MACE-MPA-0 (machine-learned potential) predicts that Pt3Cu in Cmmm has a volume of 15 Å³/atom.
r2SCAN predicts that Zn4O3S in I-42m has a volume of 13 Å³/atom.
r2SCAN gives MgCdAl4O8 in F-43m a volume of 10 Å³/atom.
r2SCAN predicts that CaNbP in P4/nmm has a volume of 20 Å³/atom.
GFN1-xTB (tight binding) predicts that Co3NiSi8 in Pm-3m (+1.5% biaxial strain in the (110) plane) has a volume of 14 Å³/atom.
HISS predicts that Mg2InRu3Ir3Sn3 in Imm2 has a volume of 16 Å³/atom.
HSE06 predicts that Sr3CaHg8 in Cm has a volume of 28 Å³/atom.
EAM (force field) gives Co2AgAl in P3m1 a volume of 14 Å³/atom.
optPBE-vdW gives Cu3SbTe4 in P-43m a volume of 29 Å³/atom.
PET-OMAD-S (machine-learned potential) gives Y6P3TeS2 in C2/m a volume of 22 Å³/atom.
r2SCAN gives YBiO4 in P2/c a volume of 13 Å³/atom.
HSE06+D3(BJ) predicts that In2Ga2S3Se in R3m (-1% biaxial strain in the (0001) plane) has a volume of 23 Å³/atom.
HSE06 gives Nb6RhPt in Pm-3 a volume of 17 Å³/atom.
r²SCAN+rVV10 predicts that Ba3Lu4O9 in R-3 has a volume of 16 Å³/atom. Experiment gives Ba3Lu4O9 (R3) a volume of 16.24 Å³/atom (diffraction).
r2SCAN gives TaCu2In in Fm-3m (+2% biaxial strain in the (110) plane) a volume of 16 Å³/atom.
HISS gives Hf3Rh in Fm-3m a volume of 19 Å³/atom.
mBEEF predicts that TiNbO4 in Cmmm has a volume of 11 Å³/atom.
PET-OMat-S (machine-learned potential) gives BaInAlGe2 in P3m1 a volume of 28 Å³/atom.
PET-OMat-S+D3(BJ) (machine-learned potential) predicts that Cs2InGaSe4 in C2 has a volume of 35 Å³/atom.
HSE06 predicts that TiMoAl in P63/mmc has a volume of 15 Å³/atom.
rev-vdW-DF2 predicts that SrGeF6 in Fm-3m (-2.4% biaxial strain in the (111) plane) has a volume of 19 Å³/atom.
r²SCAN+D3(BJ)-ATM predicts that Ag3PS4 in Pmn21 has a volume of 21 Å³/atom. Experiment gives it a volume of 21.32 Å³/atom (diffraction).
HSE06 gives sodalite-type Mg4P6N12S a volume of 12 Å³/atom. Measurements on Mg4P6N12S (I-43m) find a volume of 12.37 Å³/atom (diffraction).
Stillinger-Weber (force field) predicts that CdZn3Se4 in R3m (at 3 GPa) has a volume of 23 Å³/atom.
HSE06 predicts that Ni2TaAl3 in Cmmm has a volume of 14 Å³/atom.
LDA predicts that HfAuCl6 in P-1 has a volume of 23 Å³/atom.
LDA predicts that BaIrRhO6 in P312 has a volume of 14 Å³/atom.
PBE0-1/3 predicts that Cd4Hg2STe5 in P3m1 has a volume of 33 Å³/atom.
PBEsol predicts that Sc3InN4 in P4/mmm has a volume of 12 Å³/atom.
r2SCAN predicts that W7Cu in C2/m has a volume of 16 Å³/atom.
SOGGA gives Zr2N in R-3m a volume of 16 Å³/atom.
rev-vdW-DF2 predicts that BeTe (beryllium telluride) in P-3m1 has a volume of 23 Å³/atom.